DFT results

Task: estimate the r2SCAN result for Co3Al4 (R-3m).
Answer: volume 12.7 Å³/atom

Task: estimate the r2SCAN+U result for MnRbHP3O10 (C2).
Answer: volume 14.0 Å³/atom

Q: What does r2SCAN give for Am3Si2B6O16 (P-1)?
A: The volume is 10.7 Å³/atom.

Task: estimate the r2SCAN+U+rVV10 result for MnCuBr5 (C2/c).
Answer: volume 26.9 Å³/atom

Task: estimate the r2SCAN+U result for PuBrF2 (Cmcm).
Answer: volume 19.1 Å³/atom

Q: What does r2SCAN give for Ni5Al3 (Cmmm)?
A: The volume is 11.3 Å³/atom.

Q: What does r2SCAN give for PtMg3Y3Si2 (P-62m)?
A: The volume is 21.4 Å³/atom.

Q: What does r2SCAN give for Sc2AgAl3 (P-6m2)?
A: The volume is 18.5 Å³/atom.

Task: estimate the r2SCAN result for InAu6Sb (I4/mmm).
Answer: volume 19.3 Å³/atom

Task: estimate the r2SCAN+U result for Y2FePuO8 (Cmmm).
Answer: volume 13.6 Å³/atom

Task: estimate the r2SCAN result for BiInBa4 (C2/c).
Answer: volume 49.0 Å³/atom

Task: estimate the r2SCAN result for Ni2PtCu3 (R-3m).
Answer: volume 11.9 Å³/atom

Q: What does r2SCAN+U give for Ba2PuO6H (P1)?
A: The volume is 16.1 Å³/atom.

Q: What does r2SCAN give for BaPdF5 (C2/c)?
A: The volume is 14.7 Å³/atom.

Q: What does r2SCAN give for HfZrTiPd4As4 (Pm)?
A: The volume is 17.6 Å³/atom.

Task: estimate the r2SCAN+rVV10 result for C4H14N2O6S2Zn (C2/c).
Answer: volume 9.7 Å³/atom
When it is measured, the volume is 9.91 Å³/atom (296 K, diffraction).